Computed values

HSE06 predicts that NbRu2Ta2W in Cmmm (uniaxial [001] strain of -1.5%) (remark: without LO-TO splitting) has a highest-frequency Γ mode without LO–TO splitting of 248 1/cm.
PET-OMat-S (machine-learned potential) gives TiGeO4 in I-4m2 (-1% biaxial strain in the (001) plane) an energy difference ΔE with respect to the unstrained lattice of 1.862 meV/atom and a direction-averaged in-plane stress σip (positive for tension) of -2.592 GPa.
HSE06 gives LuN4Sc3 in P4/mmm (remark: doubtful) a computed band gap of 0.75 eV.
rSCAN gives AgGa3Sr in I4mm (remark: doubtful: it includes the strain energy of another functional's geometry) an E_f of -0.41 eV/atom.
PBEsol+DMFT gives Ba2CrO5STa in I4mm (remark: not the ground state) a largest persistent d-electron local moment in the paramagnet of 2.963 μ_B and a maximum equal-time d-shell moment of 3.118 μ_B.
rMS-RPBEl gives AgCuO2 in Pmna an electronic DOS in a window of about ±0.2 eV centered on the Fermi energy of 0.478 states/eV per atom.
r²SCAN predicts that Ti2Ge3C5 in P3m1 (on the lattice of Ti2Si3C5) has an average nearest-neighbor distance ⟨dNN⟩ of 1.938 Å and an average Ge-site bond length (4 nearest neighbors) of 1.938 Å.
SevenNet-l3i5 (machine-learned potential) gives Ni2P2Sm in Fmmm (+1% biaxial strain parallel to (001)) an energy difference ΔE with respect to the unstrained lattice of 1.747 meV/atom and a direction-averaged in-plane stress σip (positive for tension) of 1.913 GPa.
PBEsol gives ordered LaCuSb0.5P0.5 in P-6m2 (remark: without LO-TO splitting) a highest-frequency Γ mode without LO–TO splitting of 272 1/cm.
DSH predicts that KTO in Cmmm has a computed direct band gap of 5.139 eV. When KTaO3 (Pm-3m) is measured, the smallest direct gap is 4.35 eV (single crystal, spectroscopic ellipsometry).
r²SCAN gives CNTiV in R3m (under an applied pressure of 5 GPa) a volume change of -1.592 %.
LDA predicts that ordered Mg0.5Zn0.5O in P-6m2 (under an applied pressure of 4.5 GPa) has a computed band gap of 1.21 eV. In experiments on Mg0.5Zn0.5O (alloy, P63mc), the band gap is 4.5 eV (film).
r²SCAN+rVV10 gives FrCs2K3Br6 in C2/m an average volume per atom of 41.0 Å^3/atom.
LDA predicts that HfSeTe in P3m1 (+1% biaxial strain parallel to (0001)) has an electronic DOS in a window of about ±0.2 eV centered on the Fermi energy of 0.249 states/eV per atom, an avg. Fermi velocity vF of 4.232 10⁵ m/s and a direction-averaged in-plane stress σip (positive for tension) of 1.014 GPa.
r²SCAN gives CuLuSSe2Sr in Cmc2_1 an average volume per atom of 23.1 Å^3/atom.
r²SCAN gives Zr3Pd4BiAs3 in I222 an electron effective mass of 0.43 m0.